First-principles data

Within r²SCAN, NaCl-type LaSb is found to have a bulk modulus of 55 GPa. In experiments on LaSb (Fm-3m), the bulk modulus is 71.5 GPa (powder, high-pressure X-ray diffraction).